## Ga3Te4 [I41/amd], Al substitutional on Ga (6-fold site), 1 of 12 replaced
PBE results
density of electronic states g(E) within roughly 0.4 eV on either side of the Fermi level: 0.315 states/eV per atom

## L11 PtCu [R-3m], (11-20) face, slab thickness = 9.6 Å
PBE results
surface energy σ: 1.8 J/m²

## rhombohedral LaCoO3, (11-20) face, slab thickness = 10.8 Å
PBEsol results
surface energy σ: 1.3 J/m²

## ZrS3, two-dimensional (2D) nanosheet
PBEsol results
conduction-band effective mass: 0.50 m_0

## B2SbP [P-4m2]
PBE results
ρ: 4.887 g/cc
mean nearest-neighbour distance: 2.081 angstrom
mean interatomic distance between phosphorus and its 4 nearest neighbouring atoms: 2.030 angstrom
mean interatomic distance between antimony and its 4 nearest neighbouring atoms: 2.233 angstrom

## HfNF [P-1], (001) surface, 15.9 Å film
PBE results
mean nearest-neighbour distance: 2.096 angstrom
geometric slab thickness excluding atomic radii: 14.89 angstrom
minimum atomic pair distance r_min: 1.964 angstrom

## NbN, (10-10) film, about 8 Å thick, with Mo for the outermost Nb
PBE results
mean nearest-neighbour distance: 2.147 angstrom
separation of the outermost nuclei along the surface normal: 6.306 angstrom
nearest-neighbor distance between a substituted site and the rest of the film: 2.111 angstrom

## ZrTaC2 [R-3m], neutral Ta vacancy, 28-atom cell, from the pure elements
PBE results
formation energy: 6.3 eV

## TaCo2 [Fd-3m], Pt substitutional on Co, 1 of 16 replaced
PBEsol results
remark: doubtful
total spin magnetic moment of the cell: 3.882 μB

## O1-CoO2 [P-3m1], sheet, 3 layers
rev-vdW-DF2 results
total magnetic moment per atom: 0.3 μB/atom

## SnCdTe2 [R-3m], neutral Sn vacancy defect, 28-atom cell, chemical potentials of the pure elements
PET-OMAD-S (machine-learned potential) results
formation energy: 0.9 eV

## Mo2Fe, (001)-oriented slab, ~13 Å slab cut parallel to the {110} planes of the cubic parent structure
optB86b-vdW results
total magnetic moment per atom: 0.7 μB/atom

## BiSb3S2Te4 [Cm], (010) face, slab thickness = 8.3 Å
r2SCAN+D3(BJ) results
remark: doubtful: it includes the strain energy of another functional's geometry
surface energy σ: 0.4 J/m²

## Si3GeSn2 [P3m1], Bi substitutional on Sn (site 1 of 2), Bi doping level: 25%
PBEsol results
lattice parameter along the a axis: 4.136 angstrom
lattice constant c: 10.46 angstrom
average distance from the dopant site to its 4 nearest neighbors: 2.823 angstrom
ΔV_atom/V_atom: 3.400 %

## Tl2BiSbSe4 [C2/m]
LDA results
remark: doubtful: it includes the strain energy of another functional's geometry
E_form: -0.3 eV/atom

## 3R-TaS2 [R3m], two-dimensional (2D) nanosheet, layer number N = 1
PBE+rVV10L results
work function: 5.9 eV
measured: TaS2 (P63/mmc): work function 5.6 eV

## BaHg [R-3m]
LDA results
density of electronic states g(E) within roughly 0.4 eV on either side of the Fermi level: 0.735 states/eV per atom

## WMoSeS2Te, two-dimensional (2D) nanosheet
HSE06@PBE results
remark: doubtful
VBM depth below vacuum: 6.2 eV

## fcc Co, (111) face, slab thickness = 12.0 Å
revPBE results
total magnetic moment per atom: 1.7 μB/atom

## MgZnGeSiO6 [R3]
PBE results
conduction-band effective mass: 0.32 m_0

## MnCoF4 [Cmm2]
PBE results
lattice parameter along the a axis: 6.831 angstrom
length of lattice vector b: 6.836 angstrom
lattice constant c: 3.275 angstrom

## CaCdS2O8 [Amm2], (010) face, slab thickness = 10.4 Å
SevenNet-l3i5 (machine-learned potential) results
surface energy σ: 0.2 J/m²

## RbPb2AsBr2 [P-6m2], (11-20) face, slab thickness = 4.3 Å
r2SCAN results
calculated minimum vertical band gap: 1.724 eV

## CuPt-ordered InGaAs2, (11-20) face, slab thickness = 8.3 Å
HSE06 results
VBM depth below vacuum: 5.3 eV